{"formula": "trigonal SrBiAsO6", "sg": "P312, No. 149", "case": "+1.2% isotropic strain within the (0001) plane", "xc": "BLYP", "volume [Å³/atom]": 16}
{"formula": "rhombohedral vanadium aluminum carbide", "sg": "R3m, No. 160", "xc": "RPA@r²SCAN", "formation energy [eV/atom]": -0.5, "observed": "V2AlC (P63/mmc): formation enthalpy = -188 kJ/mol, or -0.488 eV per atom (give or take 0.037, at 298 K, from a reaction's equilibrium temperature)"}
{"formula": "MgZn7S4O4", "sg": "Cm", "xc": "r2SCAN meta-GGA", "formation energy [eV/atom]": -1.4}
{"formula": "tetragonal Ag3In", "sg": "I4/mmm, No. 139", "xc": "r²SCAN+rVV10", "formation energy [eV/atom]": -0.1}
{"formula": "tetragonal Na4OBrI", "sg": "I4mm, No. 107", "xc": "DFT-LDA", "volume [Å³/atom]": 22}
{"formula": "tetragonal Ti2NbB2", "sg": "P4/mbm, No. 127", "xc": "PET-MAD-S 1.6 (machine-learned potential)", "formation energy [eV/atom]": -0.7}
{"formula": "triclinic Sr2Ga2Si2PN5", "sg": "P1, No. 1", "xc": "vdW-DF2", "theoretical smallest direct gap [eV]": 2.508}
{"formula": "monoclinic WIrCuAl3", "sg": "P2/m, No. 10", "xc": "SevenNet-0 (machine-learned potential)", "remark": "doubtful: it relaxed to a cell whose proportions differ from the given one's by over 8%", "lowest optical phonon at the zone centre (negative if imaginary) [cm⁻¹]": 74.02}
{"formula": "LiMgCuSn", "sg": "F-43m", "xc": "DFT-LDA", "lowest optical phonon at the zone centre (negative if imaginary) [cm⁻¹]": 133.8}
{"formula": "tetragonal Sr4ZnTl", "sg": "P4/mmm, No. 123", "xc": "r2SCAN meta-GGA", "lowest optical phonon at the zone centre (negative if imaginary) [cm⁻¹]": 30.86}
{"formula": "monoclinic Ba9TeSe2", "sg": "C2/m, No. 12", "xc": "DFT (PBEsol)", "longitudinal speed of sound in a polycrystal [km/s]": 2.207, "transverse speed of sound in a polycrystal [km/s]": 1.132, "elastic Debye temperature [K]": 101.5}
{"formula": "trigonal MgAu2ZnAl", "sg": "P3m1, No. 156", "xc": "DFT-LDA", "density of states within about 0.2 eV of the Fermi level [states/eV per atom]": 0.232}
{"formula": "orthorhombic TiVTaC3", "sg": "Imm2, No. 44", "xc": "DFT (PBEsol)", "lowest optical phonon at the zone centre (negative if imaginary) [cm⁻¹]": 178.5}
{"formula": "GeSi3", "sg": "C2/m", "xc": "r2SCAN meta-GGA", "volume [Å³/atom]": 21}
{"formula": "trigonal GaAlBAs3", "sg": "P3m1, No. 156", "case": "external pressure of 5 GPa", "xc": "WC", "volume [Å³/atom]": 19}
{"formula": "hexagonal BaNi2Cu3", "sg": "P6/mmm, No. 191", "xc": "DFT (PBEsol)", "formation energy [eV/atom]": 0.0}
{"formula": "cubic Pd3In", "sg": "Pm-3m, No. 221", "case": "ε = +2% along [001], all other strain components zero", "xc": "PBEsol+DMFT", "largest lasting moment of a d shell in the paramagnet [μB]": 0.035, "largest instantaneous moment of a d shell [μB]": 0.676, "mass enhancement of the quasiparticles": 1.054}
{"formula": "monoclinic Ta3Al2Si4", "sg": "C2, No. 5", "xc": "DFT (PBEsol)", "remark": "without LO-TO splitting", "highest zone-center phonon [cm-1]": 398}
{"formula": "trigonal ZrTaSeTe3", "sg": "P3m1, No. 156", "case": "+1% isotropic strain within the (0001) plane", "xc": "rev-vdW-DF2", "density of states within about 0.2 eV of the Fermi level [states/eV per atom]": 0.532, "energy relative to the unstrained cell [meV/atom]": 1.790, "mean in-plane stress, positive in tension [GPa]": 1.010}
{"formula": "ZnInGaGeN4", "sg": "Pm", "xc": "PET-OMAD-S (machine-learned potential)", "lowest optical phonon at the zone centre (negative if imaginary) [cm⁻¹]": 100.8}
{"formula": "hexagonal KBrF2", "sg": "P63/mmc, No. 194", "xc": "r²SCAN+D3(BJ)", "lowest optical phonon at the zone centre (negative if imaginary) [cm⁻¹]": -27.94, "mean electronic relative permittivity": 2.178, "long-wavelength refractive index (mean over directions)": 1.476, "birefringence (extraordinary less ordinary index)": 0.223}
{"formula": "Sn2NiF6", "sg": "P-3", "xc": "r²SCAN+rVV10", "remark": "without LO-TO splitting", "highest zone-center phonon [cm-1]": 431}
{"formula": "trigonal Sr2LaFe2RuO9", "sg": "P-3m1, No. 164", "xc": "HSE06 hybrid DFT", "largest spin moment on one atom [μB]": 4.132}
{"formula": "monoclinic Na2LaScSeS3", "sg": "Pm, No. 6", "xc": "DFT (PBEsol)", "remark": "without LO-TO splitting", "highest zone-center phonon [cm-1]": 274}